Computed values

formula & space group & case & theory & remark & result & measured \\
\hline
Au₃O (gold oxide) & P3̄1m & - & r2SCAN-L & - & DOS near EF (about ±0.2 eV) 0.255 states/eV per atom & - \\
LuAuF₆ (lutetium gold fluoride) & R3̄ & - & WC & doubtful: it relaxed to a cell whose proportions differ from the given one's by over 8% & DOS near EF (about ±0.2 eV) 1.086 states/eV per atom; second-order elastic constant C11 -8.06 GPa; second-order elastic constant C12 37.58 GPa; second-order elastic constant C13 19.47 GPa; second-order elastic constant C33 48.52 GPa; second-order elastic constant C44 -143.6 GPa & - \\
Ni₅Ge (nickel germanide) & C2/m & - & DFT (PBEsol) & - & V/N 10.7 Å³ per atom & - \\
Al2 As6 B1 Ga1 In2 & Cm & - & DFT (PBEsol) & - & heat of formation -0.15 eV per atom & - \\
BeZn3S4 & P-43m & - & PET-OMat-S (machine-learned potential) & - & frequency of the lowest Γ-point optical mode (negative values denote imaginary frequencies) 93.98 cm⁻¹ & - \\
AlB2 & P6/mmm & -1.2% uniaxial strain along [11-20] & DFT-LDA & without LO-TO splitting & maximum zone-center phonon frequency (no LO-TO splitting) 1034 cm⁻¹ & unstrained AlB2 (hexagonal AlB2-type, P6/mmm): highest zone-centre phonon 980 cm⁻¹ (Raman scattering) \\
Nb7Cr & Cmmm & - & DFT (PBEsol) & - & θD from elastic constants 206.6 K & - \\
W2Ti & Cmmm & - & r2SCAN meta-GGA & - & electron-phonon coupling parameter 0.668; electron mean free path at 300 K 4.385 nm & - \\
HgMgSe2 & P3m1 & - & DFT (PBEsol) & - & V/N 27.5 Å³ per atom & - \\
Cd-Cu compound CdCu₄ & I4/m & - & DFT (PBEsol) & without LO-TO splitting & maximum zone-center phonon frequency (no LO-TO splitting) 208 cm⁻¹ & - \\
Na2 Pb1 S3 Se1 Th1 & Pm & - & r2SCAN+SOC & - & electron effective mass m* 0.92 m_0 & - \\
wurtzite BeS & - & - & HSE06+D3(BJ) & - & calculated Eg 4.61 eV & BeS (F-43m): band gap 5.5 eV \\